FePtF6 (P-31c), AFM stacking of FM (0001) layers; DFT (r2SCAN) (remark: doubtful); V/N 12.5 Å³/atom
Li2HgSiSe3Te (P1), P1 configuration, 50% heteroatomic pairs; MACE-MPA-0 (machine-learned potential); V/N 26.6 Å³/atom
ordered In0.2Ga0.4Al0.4P (Imm2); DFT-PBEsol (remark: doubtful: it relaxed to a cell whose proportions differ from the given one's by over 8%); V/N 21.2 Å³/atom
Mg3CdPbSeTe4 (Cm); MACE-MPA-0 (machine-learned potential); V/N 36.0 Å³/atom
Mg4CdHgS6 (P2/m); DFT-PBEsol; V/N 18.4 Å³/atom
Hf2MnRh (P4/mmm); PET-OMat-S (machine-learned potential); V/N 16.5 Å³/atom
Sc2AsTe (R-3m), uniaxial [11-20] strain of +2%; BEEF-vdW; V/N 23.5 Å³/atom
Sn3Pb3STe5 (Cm); PET-MAD-S 1.6 (machine-learned potential); V/N 33.0 Å³/atom
CoSn4 (P4/nbm), biaxially strained by +0.5% in the (001) plane; DFT-PBEsol; V/N 21.8 Å³/atom
C5As4 (R3c), pressurized to 6 GPa; DFT (LDA); V/N 11.9 Å³/atom
Gd3Pt2AuIn3 (P-62m); DFT-PBEsol; V/N 21.8 Å³/atom
Mg3In2Si3 (Immm); SG4; V/N 19.3 Å³/atom
yttrium dodecaboride (Fm-3m); optB86b-vdW; V/N 8.1 Å³/atom; vs observed: volume = 8.11 Å³/atom (diffraction)
Zn2InSb2 (I4/mmm), biaxially strained by -2.4% in the (110) plane; vdW-DF-cx; V/N 23.9 Å³/atom
famatinite Cu3SbS4 (I-42m), uniaxial [001] strain of +0.5%; DFT-PBEsol; V/N 19.0 Å³/atom; vs observed: unstrained Cu3SbS4 (I-42m): volume = 19.49 Å³/atom (diffraction)
KNaAl2Ge2 (P4mm), at 2 GPa; DFT (r2SCAN); V/N 22.4 Å³/atom
C2N2Te2 (P212121), pressurized to 2 GPa; rev-vdW-DF2; V/N 20.8 Å³/atom
Ta3Si5C8 (P3m1); DFT (r2SCAN); V/N 11.8 Å³/atom
CoPt (Pnma); MS-B86bl; V/N 13.2 Å³/atom; vs observed: CoPt (P4/mmm): volume = 13.34 Å³/atom (diffraction)
Au2CuPbSe4 (I-42m); hybrid DFT (HSE06); V/N 25.9 Å³/atom
manganese selenogallate (I-4), uniaxial [001] strain of -0.5%; hybrid DFT (HSE06); V/N 25.6 Å³/atom; vs observed: unstrained MnGa2Se4 (I-4): volume = 24.76 Å³/atom (diffraction)
HfNbN (P4/nmm); optB86b-vdW; V/N 14.0 Å³/atom
CaGa2Se2Te2 (Cccm), biaxially strained by +3.6% in the (001) plane; PET-OMAD-S (machine-learned potential); V/N 28.9 Å³/atom
Sc8AsP5Se2 (Immm); DFT (r2SCAN); V/N 19.4 Å³/atom
Ta2OsIr2NiZn2 (C222); DFT-PBEsol; V/N 14.3 Å³/atom
Ag5Pd3Al (Imm2), -2.4% biaxial strain in the (010) plane; CHGNet 0.3.0 (machine-learned potential); V/N 16.6 Å³/atom
manganese monogermanide (Pm-3m); DFT-PBEsol; V/N 12.1 Å³/atom
In2VF6 (C2/m), AFM stacking of FM (110) layers; DFT-PBEsol; V/N 16.2 Å³/atom
BaAg2HfSe4 (I222); DFT (r2SCAN); V/N 28.4 Å³/atom
EuSrTi2O6 (I-42m), at 4 GPa; PET-OMat-S (machine-learned potential); V/N 11.9 Å³/atom
Sc4Au3Cu (P4/mmm); MACE-MPA-0 (machine-learned potential); V/N 19.2 Å³/atom
Zr2NiSi3 (P63/mmc); DFT-PBEsol; V/N 14.4 Å³/atom